DFT results

PbCl<sub>2</sub> (lead chloride) (P2<sub>1</sub>/m, No. 11), biaxial ε<sub>∥</sub> = +0.5%, (100) plane by DFT-PBEsol => theoretical band-gap energy 3.3 eV; vs experimental value: PbCl2 (Pnma): band gap = 4.86 eV (probably a direct gap, at an unstated temperature, from optical spectra, on microcrystals embedded in NaCl)